Calculated properties

r2SCAN predicts that MgB2C3 [#15] has a volume of 9.5 Å³ per atom. r2SCAN gives Sc2MoO6 [#162] a volume of 13.3 Å³ per atom. r2SCAN+rVV10 gives ScSn3Bi5 [#156] a volume of 33.6 Å³ per atom. LAK predicts that Sc4C3 [#220] has a volume of 13.6 Å³ per atom. r2SCAN gives Sr2V5O9 [#123] a volume of 10.8 Å³ per atom. r2SCAN+U gives Fe8Ti3O16 [#2] a volume of 11.3 Å³ per atom. r2SCAN+rVV10 gives FeGeTe3 [#31] a volume of 24.3 Å³ per atom. r2SCAN+U predicts that CaAgCoF6 [#5] has a volume of 14.4 Å³ per atom. HSE06 predicts that SrBPO5 [#144] has a volume of 11.7 Å³ per atom. Experimentally, SrBPO5 (P3121) has a volume of 11.54 Å³/atom (diffraction). r2SCAN gives Mg2NiSn [#194] a volume of 18.1 Å³ per atom. r2SCAN+rVV10 predicts that PdIn2Se4 [#166] has a volume of 26.1 Å³ per atom. r2SCAN gives La2MgO4 [#12] a volume of 15.0 Å³ per atom. r2SCAN+U gives La2Co2O5 [#62] a volume of 13.8 Å³ per atom. r2SCAN+U gives InCrO2 [#166] a volume of 12.6 Å³ per atom. r2SCAN predicts that SrGaSn5 [#8] has a volume of 31.3 Å³ per atom. HSE06 predicts that SrCuS2O6 [#4] has a volume of 13.9 Å³ per atom.